DFT results

compound & space group & case & functional & remark & result & experiment \\
\hline
Ni5Sn & Cmmm & - & PET-OMat-S (machine-learned potential) & - & softest optical mode frequency at q = 0 (negative if unstable) 132.3 1/cm & - \\
Mg2NiAu & Fm-3m & - & DFT (r2SCAN) & - & average volume per atom 15.5 A^3/atom & - \\
Al$_7$P$_2$AsSb$_4$ & R3m, No. 160 & - & r2SCAN0 & - & calculated bandgap energy 1.93 eV & - \\
BaSrTe$_2$ & R$\bar{3}$m, No. 166 & ε_[11$\bar{2}$0] = +1.5%, uniaxial & SG4 & - & softest optical mode frequency at q = 0 (negative if unstable) 79.81 1/cm & - \\
AsBi$_5$ & Cm, No. 8 & - & r2SCAN+D3(BJ) & - & density of states N(E) averaged over approximately E$_F$ ± 0.4 eV 0.175 states/eV per atom & - \\
TaAg2Cu3 & P4mm & at 16 GPa & DFT (r2SCAN) & - & average volume per atom 13.2 A^3/atom & - \\
MgHf$_2$C & R3m, No. 160 & - & MACE-MPA-0 (machine-learned potential) & - & softest optical mode frequency at q = 0 (negative if unstable) 73.65 1/cm & - \\
ZrAlSe & P4/nmm, No. 129 & - & DFT (r2SCAN) & - & formation enthalpy -0.98 eV per atom & - \\
ZrNb$_3$Ti$_4$Ge$_4$ & Amm2, No. 38 & - & OFR2 & doubtful: it includes the strain energy of another functional's geometry & enthalpy of mixing ΔH$_{mix}$ from the I4/mmm end members NbTiGe and ZrTiGe -2.618 meV/atom & - \\
B1 strontia & - & under 4 GPa pressure & GW (G0W0@LDA) & - & calculated bandgap energy 5.35 eV & SrO (Fm-3m) at ambient pressure: band gap = 5.8 eV \\
ScNi$_2$Al & P6$_3$/mmc, No. 194 & - & rev-vdW-DF2 & - & average volume per atom 14.4 A^3/atom & - \\
Na2ZrO3 & C2/c & on the lattice of Na2TiO3 & r2SCAN+D3(BJ) & - & static dielectric constant κ 6.1 & - \\
NaLi4NBr2 & R-3m & - & MS-B86bl & - & formation enthalpy -0.92 eV per atom & - \\
W$_5$TaN$_6$ & P3m1, No. 156 & - & PET-OMat-S (machine-learned potential) & - & bulk modulus K 293 GPa & - \\
In$_2$PbBr$_6$ & R3, No. 146 & - & vdW-DF3-opt2 & - & formation enthalpy -1.06 eV per atom & - \\
ZrAuLi2 & Pmm2 & - & MS2 & - & average volume per atom 17.9 A^3/atom & - \\
Cs$_2$SnCl$_2$I$_2$ & I4/mmm, No. 139 & under biaxial strain of -0.8% in the (100) plane & DFT (r2SCAN) & - & calculated bandgap energy 1.72 eV & unstrained Cs2SnCl2I2 (I4/mmm): optical gap = 2.62 eV (powder, diffuse reflectance) \\
GeSi$_2$C$_3$ & Cm, No. 8 & - & DFT (r2SCAN) & - & average volume per atom 11.3 A^3/atom & - \\
NaCdIrH$_6$ & F$\bar{4}$3m, No. 216 & under 7.5 GPa pressure & PET-OMat-S (machine-learned potential) & - & average volume per atom 8.6 A^3/atom & - \\
Rb2CaMgF6 & Fm-3m & at 4.5 GPa & MS2 & - & calculated minimum direct band gap 7.907 eV & - \\
YAl$_2$Si$_2$ & C2/m, No. 12 & - & hybrid DFT (HSE06) & - & calculated bandgap energy 0.00 eV & YAl2Si2 (CaAl2Si2 type, P-3m1): band gap = 0 eV (a metal, no gap) \\
Ir$_2$Cu$_2$Pd & R$\bar{3}$m, No. 166 & - & DFT (LDA) & - & density of states N(E) averaged over approximately E$_F$ ± 0.2 eV 0.723 states/eV per atom & - \\
Ba4ZnCd & Cmmm & -1.5% biaxial strain in the (001) plane & PET-OMat-S (machine-learned potential) & - & average volume per atom 44.8 A^3/atom & - \\
purple plague (AuAl$_2$) & Fm$\bar{3}$m, No. 225 & under biaxial strain of -0.5% in the (111) plane & EAM (force field) & - & average volume per atom 20.2 A^3/atom & unstrained AuAl2 (Fm-3m): volume = 18.00 Å³/atom (diffraction) \\